DFT results

Compound; Symmetry; Functional; Result; experimental value
CaHfV2O8; I-4m2; DD-r2SCANH+SOC; theoretical bandgap 4.97 eV; -
orthorhombic tridymite (silica); C222_1; vdW-DF3-opt2; volume per atom 14.5 Å³/atom; volume = 15.08 Å³/atom (diffraction)